At the DD-PBE0 level, Ag3TaSSe3 (space group R3m) shows a calculated minimum direct energy gap of 3.457 eV.

At the GW (G0W0 from HSE06) level, AuBiS2 (space group R-3m) (+0.75% biaxial strain in the (0001) plane) shows a calculated minimum direct energy gap of 2.274 eV.

At the DD-RSH-CAM level, LiAgGa2S4 (space group I-4) shows a calculated minimum direct energy gap of 3.832 eV.

According to vdW-DF2, KScC2O6 (space group R-3) has a calculated minimum direct energy gap of 3.597 eV.

According to LDA, InAl3PSb3 (space group R3m) has a calculated minimum direct energy gap of 0.179 eV.

According to QSGW, Sr3PbSe4 (space group Pmmm) has a calculated minimum direct energy gap of 3.345 eV.

According to TASK, Sr2ScPO6 (space group I4/mmm) (on the lattice of Sr2ScSbO6) has a calculated minimum direct energy gap of 4.031 eV.

According to HSE06, In2Al3As3P2 (space group R3m) has a calculated minimum direct energy gap of 2.184 eV.

According to mTASK, Rb2HfCl2Br4 (space group C2/m) has a calculated minimum direct energy gap of 4.736 eV.

According to PBEsol, MgZnO2 (space group I41/amd) (on the lattice of MgNiO2) has a calculated minimum direct energy gap of 3.554 eV. Experimentally, MgZnO2 (alloy, P63mc) has a band gap of 4.5 eV (film).

At the B3LYP level, Cs2NaGaF6 (space group Fm-3m) shows a calculated minimum direct energy gap of 8.402 eV.

At the PBEsol level, BeTe (beryllium telluride) (space group P42/mnm) shows a calculated minimum direct energy gap of 2.140 eV. When BeTe (F-43m) is measured, the smallest direct gap is 4.1 eV (298 K).

According to M06-SX, ZrHf2S2Se4 (space group P3m1) (on the lattice of ZrPt2S2Se4) has a calculated minimum direct energy gap of 1.568 eV.

At the DD-PBE0 level, Fr2CaTe2 (space group Ibam) shows a calculated minimum direct energy gap of 3.630 eV.

At the LDA level, 8H-zinc sulfide shows a calculated minimum direct energy gap of 1.848 eV. In the lab, it shows a band gap of 3.83 eV (8H).

At the HSE06 level, Pb2SnSeTe2 (space group Imm2) shows a calculated minimum direct energy gap of 0.530 eV and a directional harmonic mean hole mass ⟨1/mh*⟩⁻¹ of 0.092 m_0.